compound  symmetry  system  experiment  functional  remark  calculated energy band gap [eV]
CsGeSbI$_6$  P312  -  -  DFT-HSE06  -  3.0
titanium zinc silicide Ti$_3$Zn$_2$Si  P4/mmm  lattice fixed to that of Ti$_3$Zn$_2$Ga  -  DFT-HSE06  -  0.0
Ti4GaC2S  P-6m2  -  -  DFT-r2SCAN  -  0.0
scandium gallium aluminum nitride Sc$_3$GaAlN$_5$  R3m  +3% axial strain in the [0001] direction  -  MGGAC  -  2.7
AlGa$_3$P$_3$As  R3m  -  -  DFT-PBEsol  -  1.4
Lu$_2$ZnIn intermetallic  P4/mmm  -  -  HSE12s  -  0.0
AlB$_2$N$_3$  P6$_3$mc  -  -  DFT-r2SCAN  -  4.5
Li$_4$Ba$_2$Ca$_2$Sb$_3$As  Cm  -  -  DFT-HSE06  -  1.0
ThK₂Br₆  P3̄1m, trigonal  -  -  r2SCAN+rVV10+SOC  -  4.4
CaCuO2  P4/mmm  +1% biaxial strain in the (100) plane  unstrained CaCuO2 (P4/mmm): band gap = 1.5 eV  DFT-PBEsol  -  0.0
BaIn$_2$ intermetallic  Imma  +1.5% biaxial strain parallel to (001), zero out-of-plane strain  -  DFT-HSE06  -  0.0
magnesium tantalum carbide MgTa$_2$C  R3m  -  -  HSEsol  -  0.0
K$_3$NaN$_4$Br$_2$  Cm  -  -  HSEsol  -  0.0
PCl2Br  P1  -  -  HSE06+D3(BJ)  -  3.7
BaKAuF6  C2  -  -  HSE03  -  3.3
AsPTe$_3$  Cm  -  -  HSE06+D3(BJ)  -  0.4
CaSrSTe  R3m  -  -  DFT-HSE06  -  2.3
Ti3ZnIn2  P4/mmm  -  -  HSE12s  -  0.0
HfZr$_2$S$_2$Se$_4$  P3m1  (0001) biaxial strain, ε = -0.75%  -  rVV10  -  0.2
monoclinic HfO$_2$  -  at 2 GPa  HfO2 (monoclinic, P21/c) at ambient pressure: band gap = 5.7 eV  GLLB-SC  -  7.1
pyrite-type SiP$_2$  -  -  SiP2 (phase not stated): band gap = 2.0 eV  HSE12s  -  0.0
strontium lanthanum silver germanide SrLaAg$_2$Ge$_2$  P-3m1  -  -  DFT-HSE06  doubtful: it relaxed to a cell whose proportions differ from the given one's by over 8%  0.0
Pt4Si5Ge3  P-43m  -  -  DFT-r2SCAN  -  0.0
AgAuBr2Cl2  P-1  -4.5% biaxial strain in the (001) plane, other dimensions held  -  TASK  -  0.5
lead tin selenide Pb$_2$SnSe$_3$  Immm  lattice fixed to that of Pb$_2$SnS$_3$  Pb2SnSe3 (alloy, Fm-3m): band gap = 0.1 eV (film, doped, 2 K, infrared Landau-level magneto-spectroscopy)  DFT-r2SCAN  -  0.0
CuAt  F-43m  -  -  SOGGA  -  0.0
magnesium cadmium sulfide Mg$_5$CdS$_6$  C2/m  -  -  GW (G₀W₀@r2SCAN)  -  3.5
AcCuOTe  P4/nmm  (001) biaxial strain, ε = -1%  -  DD-RSH-CAM  -  2.7
cesium sodium lithium fluoride Cs$_2$Na$_3$LiF$_6$  C2  -  -  HISS  -  9.2
PtCuSbS$_2$  Cmc2$_1$  -  -  DFT-HSE06  doubtful  0.5
CoNi$_3$ intermetallic  R-3m  -  -  HISS  -  0.0
aluminum antimonide AlSb  -  -2% axial strain in the [111] direction  unstrained AlSb (zincblende, F-43m): band gap = 1.58 eV (300 K)  DFT-HSE06  -  1.6